formula & space group & system & method & remark & average volume per atom [Å³ per atom] & experimental value \\
\hline
Ba$_{3}$Lu$_{4}$O$_{9}$ & R32 & -1% biaxial strain parallel to (0001) & r²SCAN & - & 15.9 & unstrained Ba3Lu4O9 (R3): volume = 16.24 Å³/atom (diffraction) \\
Si3GeSn2 & P3m1 & -1.5% biaxial strain in the (0001) plane & vdW-DF3-opt2 & - & 24.9 & - \\
LaMoN$_{3}$ & Pmc2$_{1}$ & - & DFT-LDA & doubtful: it relaxed to a cell whose proportions differ from the given one's by over 8% & 12.5 & - \\
In$_{5}$As$_{3}$SO$_{2}$ & Pmm2 & - & r²SCAN & - & 26.3 & - \\